First-principles data

| formula | space group | case | theory | remark | result | experiment |
|---|---|---|---|---|---|---|
| AlB2-type NbB2 | P6/mmm, #191 | - | DFT (PBE) | - | lattice parameter along the a axis 3.110 Å; c 3.325 Å | a = 3.111 Å (hexagonal) |
| chalcopyrite AgGaS2 | - | - | B3LYP | of the electrons alone, at long wavelengths | refractive index n 2.41; linear birefringence 0.0409 | refractive index 2.4 (chalcopyrite), size of the birefringence 0.054 (at 10600 nm) |
| 1:2 ordered perovskite Ba3MgTa2O9 | - | - | HSE06+D3 | - | lattice parameter along the a axis 5.717 Å; c 7.027 Å | a = 5.774, c = 7.094 Å (diffraction) |
| kyawthuite (BiSbO4) | - | - | B3LYP | of the electrons alone, at long wavelengths | refractive index n 2.16; linear birefringence 0.142 | - |
| pyrite-type RuS2 | - | - | rev-vdW-DF2 | - | volume 14.9 A^3/atom | volume 14.72 Å³/atom (diffraction) |
| ZrSiS | P4/nmm, #129 | - | B3LYP | - | bulk modulus K 123 GPa | bulk modulus 141 GPa (tetragonal PbFCl-type, high-pressure synchrotron XRD) |
| Mn5Si3-type Zr5Si3 | P63/mcm | - | rVV10 | - | formation energy from the elements -0.74 eV per atom | formation enthalpy -613 kJ/mol, or -0.794 eV/atom |
| stannite-type Cu2ZnSnSe4 | - | - | HSEsol | - | lattice parameter along the a axis 5.644 Å; c 11.346 Å | a = 5.688, c = 11.341 Å (stannite, 300 K) |
| CsInTe2 | C2/c, #15 | after r2SCAN+rVV10 structural relaxation | G0W0 from r²SCAN, plus r²SCAN's shift by spin-orbit coupling | - | computed Eg^dir 2.62 eV | - |
| chalcopyrite ZnGeAs2 | I-42d | - | DFT-LDA | - | volume 21.7 A^3/atom | volume 22.40 Å³/atom (diffraction) |
| L12 ScAl3 | Pm-3m | - | revPBE | - | bulk modulus K 84 GPa | bulk modulus 99 GPa (L1_2, 298 K) |
| Tl2TeI6 | P21/c, #14 | - | HSE06 hybrid DFT | - | volume 43.8 A^3/atom | volume 40.12 Å³/atom (diffraction) |
| Ca10Ge16B6O51 | Pba2, #32 | - | r²SCAN0 | - | volume 11.2 A^3/atom | - |
| β-Ti3Au | Pm-3n | - | OFR2 | - | magnetic moment per atom 0.00 μ_B/atom | - |
| pyrite-type RuO2 | - | - | r²SCANh | - | c33 468 GPa; c44 186 GPa; c66 186 GPa | C44 144 GPa (cubic Pa-3, Brillouin scattering) |
| cubic Laves phase LaRu2 | - | - | DFT (PBEsol) | - | volume 18.3 A^3/atom | volume 19.10 Å³/atom (diffraction) |